DFT results

GGA-PBE predicts that tetragonal SrAgSeH in P4/nmm has a volume of 20 Å³/atom.

PBE+D3(BJ) predicts that orthorhombic AgCuAs2S2 in Pmn21 has a density of states within about 0.4 eV of the Fermi level of 0.094 states/eV per atom.

SevenNet-l3i5 (machine-learned potential) predicts that tetragonal Pb2ZrSnO6 in P4mm (remark: without LO-TO splitting) has a highest zone-center phonon frequency of 725 cm-1.

GGA-PBEsol gives trigonal Cs2PtSi2 in P-3m1 a calculated band gap of 0.4 eV.

GGA-PBE gives monoclinic PdCo2NiO4 in P2/m a volume of 10 Å³/atom.

PET-OMat-S (machine-learned potential) gives CoAg in P4/mmm a formation energy of 0.5 eV/atom.

r²SCAN gives cubic LiPdGa2 in Fm-3m (P = 15 GPa) a volume of 13 Å³/atom. Experimentally, LiPdGa2 (Fm-3m) at ambient pressure has a volume of 13.87 Å³/atom (diffraction).

GGA-PBEsol gives monoclinic Y3Sc2In3N8 in Cm a volume of 13 Å³/atom.

GGA-PBE gives trigonal RuCo5 in P-3m1 ((0001)-plane biaxial strain: -1.2%) a density of states within about 0.4 eV of the Fermi level of 1.044 states/eV per atom, a spin polarisation near the Fermi level of -42.87 %, a largest spin moment on one atom of 1.660 μB, an energy relative to the unstrained cell of 5.185 meV/atom and a mean in-plane stress, positive in tension of -5.729 GPa.

GGA-PBEsol predicts that orthorhombic LaAu in Cmcm has a volume of 27 Å³/atom.

PBE+D3(BJ) gives ZrCl4 in P2/c (remark: doubtful) a mean electron effective mass of 3.06 m_e.

r²SCAN+D3(BJ) predicts that monoclinic ordered In0.625Ga0.375Se0.625S0.375 in Pm ((001)-plane biaxial strain: +1%) has a hole mass (harmonic mean over directions) of 0.279 m_e, an energy relative to the unstrained cell of 1.567 meV/atom and a mean in-plane stress, positive in tension of 0.984 GPa.

GGA-PBEsol gives cubic NbMnCoIn in F-43m a formation energy of 0.0 eV/atom.

GW (G0W0 from PBE) predicts that zinc-blende Si0.5Ge0.5 in F-43m has a calculated band gap of 1.1 eV. In the lab, Si0.5Ge0.5 (alloy, amorphous) shows an optical gap of 1.45 eV (film, hydrogenated a-Si,Ge:H, about 50 at.% Ge, glow discharge, Tauc plot).

SevenNet-l3i5 (machine-learned potential) gives In3Ga2AlN6 in Cm (at 12 GPa) a volume of 13 Å³/atom.

GGA-PBEsol gives hexagonal BaZnCO3F2 in P63/m ((10-10)-plane biaxial strain: +1.5%) an energy relative to the unstrained cell of 1.364 meV/atom and a mean in-plane stress, positive in tension of 1.459 GPa.